DFT results

## cubic RbPaO3 (Fd-3m)
r2SCAN+rVV10 results
magnetic moment per atom: 0.00 Bohr magnetons per atom

## As-doped (10^18.2 cm⁻³) ZnTe alloyed with 10% CdTe and grown at 800 °C with an anion share of 0.4
r2SCAN results
log10 of the hole concentration in cm⁻³: 18.11
supersaturation of the dopant: -0.797 eV

## CaMgSiS4 (Pnma)
r2SCAN+U, at the excited state's structure results
depth of the Eu²⁺ 5d level below the conduction band minimum: 0.41 eV

## Li2MgPb (F-43m)
r2SCAN meta-GGA results
ΔEf: -0.34 eV/atom

## tetragonal TaPt5Si (P4/nmm), (001) facet
RPBE results
RPBE ΔE_ads(*H): -0.38 eV
E_ads of CO (RPBE): -0.62 eV
E_ads(H) − E_ads(CO) (RPBE): 0.24 eV

## orthorhombic cobalt monoarsenide (CoAs) (Pnma)
r2SCAN meta-GGA results
magnetic moment per atom: 0.17 Bohr magnetons per atom

## rhombohedral antimony(III) iodide (R-3)
r2SCAN+D4 results
mean atomic volume: 42.2 A^3/atom
expt.: volume 42.20 Å³/atom (diffraction)

## K2Na2Ca3H10 (I4/mmm)
r2SCAN meta-GGA results
magnetic moment per atom: 0.00 Bohr magnetons per atom